Computed values

[r2SCAN] NaO6ScSi2 pyroxene: high-frequency dielectric constant ε_∞ = 2.95, vibrational part of the static dielectric constant = 5.12, n = 1.72, birefringence δ = 0.029, reflectivity below the band gap = 0.070, high-frequency polarizability α_∞ = 10.7 Å³ per formula unit [observed: refractive index = 1.715 (at 589 nm, middle principal value, optical measurement)]
[r2SCAN] beta-CrHgO4: high-frequency dielectric constant ε_∞ = 4.66, vibrational part of the static dielectric constant = 5.71, n = 2.16, birefringence δ = 0.200, reflectivity below the band gap = 0.135, high-frequency polarizability α_∞ = 11.8 Å³ per formula unit
[r2SCAN] YAgSe2 (P212121): high-frequency dielectric constant ε_∞ = 7.61, vibrational part of the static dielectric constant = 8.63, n = 2.76, birefringence δ = 0.128, reflectivity below the band gap = 0.219, high-frequency polarizability α_∞ = 16.4 Å³ per formula unit
[r2SCAN] Ca5NbN5 (Cm): high-frequency dielectric constant ε_∞ = 5.81, vibrational part of the static dielectric constant = 10.1, n = 2.41, birefringence δ = 0.143, reflectivity below the band gap = 0.171, high-frequency polarizability α_∞ = 26.4 Å³ per formula unit
[HSE06] monoclinic Ag3BiF7 (Cm): high-frequency dielectric constant ε_∞ = 5.37, n = 2.32, birefringence δ = 1.490, reflectivity below the band gap = 0.158, high-frequency polarizability α_∞ = 24.4 Å³ per formula unit
[HSE06] Cs2CuBr4 (Pnma): high-frequency dielectric constant ε_∞ = 3.21, n = 1.79, birefringence δ = 0.102, reflectivity below the band gap = 0.081, high-frequency polarizability α_∞ = 25.6 Å³ per formula unit
[r²SCAN and r²SCAN+rVV10] Ca6Se5S (C2/m): high-frequency dielectric constant ε_∞ = 5.03, vibrational part of the static dielectric constant = 5.78, n = 2.24, birefringence δ = 0.000, reflectivity below the band gap = 0.147, high-frequency polarizability α_∞ = 41.5 Å³ per formula unit
[r2SCAN] tetragonal GeIn2N4Zn (I-42m): high-frequency dielectric constant ε_∞ = 7.02, vibrational part of the static dielectric constant = 5.35, n = 2.65, birefringence δ = 0.005, reflectivity below the band gap = 0.204, high-frequency polarizability α_∞ = 17.1 Å³ per formula unit
[r²SCAN+U and HSE06] MnO(SeO4) (C2/c): high-frequency dielectric constant ε_∞ = 5.43, vibrational part of the static dielectric constant = 10.9, n = 2.33, birefringence δ = 0.659, reflectivity below the band gap = 0.160, high-frequency polarizability α_∞ = 12.0 Å³ per formula unit
[r2SCAN] monoclinic CdCl2OPb (P21/c): high-frequency dielectric constant ε_∞ = 4.04, vibrational part of the static dielectric constant = 9.45, n = 2.01, birefringence δ = 0.028, reflectivity below the band gap = 0.113, high-frequency polarizability α_∞ = 13.8 Å³ per formula unit
[HSE06] FeZrF6 (P-1): high-frequency dielectric constant ε_∞ = 2.14, n = 1.46, birefringence δ = 0.016, reflectivity below the band gap = 0.035, high-frequency polarizability α_∞ = 8.14 Å³ per formula unit
[HSE06] CaAl2Te4 (P4/nbm): high-frequency dielectric constant ε_∞ = 7.08, n = 2.66, birefringence δ = 0.272, reflectivity below the band gap = 0.206, high-frequency polarizability α_∞ = 35.0 Å³ per formula unit